Task: estimate the AM05 result for tetragonal Bi₂O₂Se in I4/mmm.
Answer: average volume per atom 18 Å3/atom
As measured, it has a volume of 18.49 Å³/atom (diffraction).